We ran Stillinger-Weber (force field) on Hg₇S₆Se in R3m and found that its G_VRH is 23.30 GPa, its VRH Young's modulus is 62.53 GPa, its C11 is 100.0 GPa, its C12 is 50.68 GPa, its C13 is 46.90 GPa and its C33 is 103.3 GPa.
We ran r2SCAN meta-GGA on TiCoGe in P6₃/mmc (remark: doubtful: a missing or small moment may come from starting with too little spin, or none) and found that its atomic volume is 13.2 Å³/atom.
When InS in R3̄m (under +4.5% shear between [112̄0] and [0001]) is calculated with PBEsol+D3, the calculated VBM–CBM gap is 0.71 eV. In experiments on unstrained InS (Pnnm), the band gap is 1.9 eV (single crystal, 300 K, optical measurements).
We ran DFT (PBEsol) on Zn₄S₂SeTe in P4̄m2 and found that its G_VRH is 29.53 GPa, its VRH Young's modulus is 77.13 GPa, its C11 is 115.8 GPa, its C12 is 31.14 GPa and its C13 is 53.52 GPa.
When B2 NiMn (+3% [001] uniaxial strain) is calculated with LAK, the electronic density of states near the Fermi level (within about 0.2 eV) is 0.404 states/eV per atom, the average Fermi velocity is 4.821 10⁵ m/s, the spin polarization near EF is -24.39 %, the largest on-site spin moment is 3.922 Bohr magnetons, the strain energy Es is 5.031 meV per atom and the uniaxial stress (+ tensile, − compressive) is 3.575 GPa.
When PtCu₃ in Pm3̄m is calculated with PET-OMAD-S (machine-learned potential) (remark: without LO-TO splitting), the top zone-centre optical mode is 234 cm⁻¹.
We ran DFT (PBEsol) on Al₂BAs₃ in P3m1 (+1% [0001] uniaxial strain) (remark: without LO-TO splitting) and found that its top zone-centre optical mode is 619 cm⁻¹.
We ran Stillinger-Weber (force field) on Cd₄ZnSeTe₄ in I4̄m2 (remark: without LO-TO splitting) and found that its top zone-centre optical mode is 260 cm⁻¹.
We ran DFT (PBEsol) on BaCo₂B₂ in I4/mmm (remark: without LO-TO splitting) and found that its top zone-centre optical mode is 624 cm⁻¹.
We ran GW (G0W0@HSE06) on NaAlBiH in P63mc and found that its calculated VBM–CBM gap is 1.92 eV.
When MgHg₂ZnTe₄ in P3m1 (under +2.25% shear between [112̄0] and [0001]) is calculated with RS-DDH, the calculated smallest direct gap is 0.748 eV.
We ran SevenNet-l3i5 (machine-learned potential) on ThOsH6 in R-3m (at 2 GPa) (remark: without LO-TO splitting) and found that its top zone-centre optical mode is 2196 cm⁻¹.
When Ba₃As₂Bi in P6̄2m is calculated with B1WC, the calculated smallest direct gap is 1.163 eV.
When Mg₂NiAu in Fm3̄m is calculated with HSE06 hybrid DFT, the lowest ω_opt(Γ) (< 0 if imaginary) is 90.10 cm⁻¹.
We ran HSE06 hybrid DFT on TaNbW₄Mo₂ in P4̄m2 and found that its calculated VBM–CBM gap is 0.00 eV.
We ran EAM (force field) on ZrNiCuAl in P6̄m2 and found that its G_VRH is 24.78 GPa, its VRH Young's modulus is 68.97 GPa, its C11 is 136.6 GPa, its C12 is 106.8 GPa, its C13 is 74.51 GPa and its C33 is 170.4 GPa.